Compound  Space group  Method  Volume per atom [Å3/atom]  measured
Sr2SnBi4  I4/mmm  r2SCAN+rVV10  34  -
ScNiRhSn  F-43m  DFT-r2SCAN  16  -
Sr2IrCuC  P4/mmm  DFT-r2SCAN  23  -
MnZr2S4  Cm  DFT-r2SCAN  21  -
AlSiPS  P3m1  r2SCAN+rVV10  21  -
LaSc2Ag  P4/mmm  DFT-r2SCAN  25  -
neptunium sesquisulfide  Pnma  DFT-r2SCAN  23  -
NiPdCuGa  F-43m  DFT-r2SCAN  13  -
PtCrO4  I41md  DFT-r2SCAN  10  -
Ba3Sr5  Cmmm  DFT-r2SCAN  59  -
C4H4O3N2  P-1  r2SCAN+rVV10  9  volume 9.08 Å³/atom (150 K, diffraction)
Cs2TeBr2F4  I4/mmm  r2SCAN+rVV10  30  -
Cs4Pu3O10  Amm2  DFT-r2SCAN  18  -
Tb2CuGe4O12  P-1  r2SCAN+U  13  volume 13.33 Å³/atom (diffraction)
AgAm2Cl8  C2/m  r2SCAN+rVV10  24  -
Ta4WSe10  Cm  r2SCAN+rVV10  22  -
Na2CuAlP2  Ibam  DFT-r2SCAN  18  -
SrFeNiAs2  I-4m2  DFT-r2SCAN  19  -
RbAmO2(CO3)  P63/mmc  DFT-r2SCAN  15  volume 14.84 Å³/atom (diffraction)
NaLiPuCl6  P-31c  r2SCAN+U  26  -
CaPd3Al  Cm  DFT-r2SCAN  18  -
Lu2CAt2  P-3m1  r2SCAN+rVV10  27  -
LaRhIr2Al4  R-3m  DFT-r2SCAN  17  -
WRuB  Pnma  DFT-r2SCAN  12  -
TbCoSn  Pnma  DFT-r2SCAN  21  -
CuMn3Cr8S16  R3m  DFT-r2SCAN  18  -
Pt4In  I4/m  DFT-r2SCAN  16  -
SrCa3Mg  Pm-3m  DFT-r2SCAN  41  -
Rb2TiF5  Immm  r2SCAN+U  19  -
ZrCuAl  Imma  DFT-r2SCAN  16  -
C7H5BrO2  C2/c  r2SCAN+rVV10  11  -
NaCeO(AsO4)  C2/c  DFT-r2SCAN  15  -